Computed values

compound & space group & system & functional & remark & result & measured \\
\hline
chalcopyrite CuAlSe₂ & I4̄2d & -1.5% biaxial strain parallel to (001) & PBEsol & without LO-TO splitting & top zone-centre optical mode 370 cm-1 & - \\
cinnabar-type HgTe & - & - & r2SCAN+rVV10 & - & calculated smallest valence-to-conduction band gap at the same k-point 0.905 eV & HgTe (zincblende, F-43m): band gap = 0.0 eV (298 K, zero-gap, direct) \\
ReFeNi₂ & Pmmm & - & PBEsol & not the ground state & V/N 11.6 Å³/atom & - \\
rock salt BaTe & Fm3̄m & - & PBE & - & V/N 44.1 Å³/atom & volume = 42.62 Å³/atom (diffraction) \\
Ag₅Cl₃I₂ & Immm & +1% biaxial strain parallel to (001) & GFN1-xTB (tight binding) & - & strain energy 0.889 meV atom⁻¹; ⟨σ_∥⟩ (tension positive) 0.576 GPa & - \\
1T-RhTe2 & P-3m1 & - & vdW-DF & doubtful: it relaxed to a cell whose proportions differ from the given one's by over 8% & formation energy -0.29 eV per atom & - \\
HMnO₂ & I4/m & - & PBEsol & - & V/N 10.6 Å³/atom & HMnO2 (Pnma): volume = 8.72 Å³/atom (diffraction) \\
Pb2TiSnO6 & Pmm2 & - & r2SCAN & - & calculated smallest valence-to-conduction band gap at the same k-point 2.715 eV & - \\
Ta₃Cr₃N₄ & P4mm & - & PBEsol & doubtful & ρ 12.11 g/cm^3; average nearest-neighbor distance 2.042 angstrom; unit cell dimension a 2.969 angstrom; c-axis lattice parameter 11.75 angstrom; Cr-site bond distance averaged over the first neighbor shell 2.064 angstrom & - \\
GaAlSbBi & P3m1 & +1.5% biaxial strain in the (0001) plane & PW91 & - & strain energy 4.343 meV atom⁻¹; ⟨σ_∥⟩ (tension positive) 1.402 GPa & - \\
GaS & R3̄m & - & LDA & - & V/N 20.9 Å³/atom & GaS (P63/mmc): volume = 21.57 Å³/atom (diffraction) \\
WSe₂ & - & free-standing 2D crystal, fixed WS₂ cell & PBE & - & electron affinity χ 3.50 eV & - \\